| Compound | Space group | System | Functional | Remark | Result | measured |
|---|---|---|---|---|---|---|
| SrB4O7 | Pmn2_1, No. 31 | - | B3LYP | - | unit-cell parameter a 10.814 angstrom; lattice constant b 4.459 angstrom; lattice parameter c 4.267 angstrom | a = 10.724, b = 4.447, c = 4.239 Å (diffraction, on the paper's own axes) |
| Ba4Ru3O10 | Cmce, No. 64 | - | vdW-DF-cx | - | B0 112 GPa | bulk modulus 113.3 GPa (X-ray diffraction to 5.4 GPa) |
| o-Fe7C3 | Pnma, No. 62 | - | DFT-LDA | - | B0 289 GPa | Fe7C3 (hexagonal, ferromagnetic, P63mc): bulk modulus 201 GPa (300 K, powder XRD in diamond-anvil cell and multi-anvil press) |
| CdI2-type TiCl2 | - | - | revPBE+D3 | - | calculated band gap 0.0 eV | - |
| permingeatite (Cu3SbSe4) | - | - | LAK | - | single-crystal elastic constant C33 75.8 GPa; single-crystal elastic constant C44 32.3 GPa; single-crystal elastic constant C66 32.2 GPa | - |
| T′-phase Nd2CuO4 | - | - | BLYP | - | unit-cell parameter a 4.025 angstrom; lattice parameter c 12.551 angstrom | a = 3.939 Å (Nd2CuO4 type) |
| K2Au2SnS4 | P-1, No. 2 | on the r2SCAN+rVV10 structure | DD-RSH-CAM with spin-orbit coupling | - | calculated smallest direct gap 3.64 eV | - |
| B1 NaCl | - | - | HSE | without LO-TO splitting | top zone-centre optical mode 157 cm^-1 | NaCl (Fm-3m): highest zone-centre phonon 164 cm⁻¹ (film, far-infrared transmission) |
| CaZn2 | Imma, No. 74 | - | r²SCAN | - | isotropic modulus of rigidity 27.0 GPa; Young's modulus (isotropic average) 68.6 GPa; Poisson's ratio (polycrystalline average) 0.272; single-crystal elastic constant C11 117 GPa; single-crystal elastic constant C12 14.5 GPa; single-crystal elastic constant C13 37.1 GPa | - |
| Hg3Se2Br2 | C2/m, No. 12 | - | BEEF-vdW | - | formation energy -0.3 eV/atom | - |
| rock-salt ThN | - | - | r2SCAN+rVV10, corrected for spin-orbit coupling | - | formation energy -1.8 eV/atom | formation enthalpy -93.5 kcal/mol (single crystal, 298 K) |
| cubic Ba2YTaO6 | - | - | HSEsol | - | calculated smallest direct gap 4.97 eV | band gap 4.6 eV (powder, diffuse reflectance) |
| AlB2-type YB2 | - | - | LAK | - | unit-cell parameter a 3.313 angstrom; lattice parameter c 3.885 angstrom | a = 3.304, c = 3.843 Å (polycrystal, X-ray diffraction) |
| chalcopyrite AgAlSe2 | - | - | HSEsol | - | calculated smallest direct gap 2.24 eV | band gap 2.55 eV (chalcopyrite) |
| α-Al2O3 | - | - | r2SCAN0 | - | calculated smallest direct gap 9.74 eV | band gap 8.7 eV (α, single crystal) |
| K4Nb2S11 | Pca2_1, No. 29 | - | GGA-PBEsol | - | formation energy -0.9 eV/atom | - |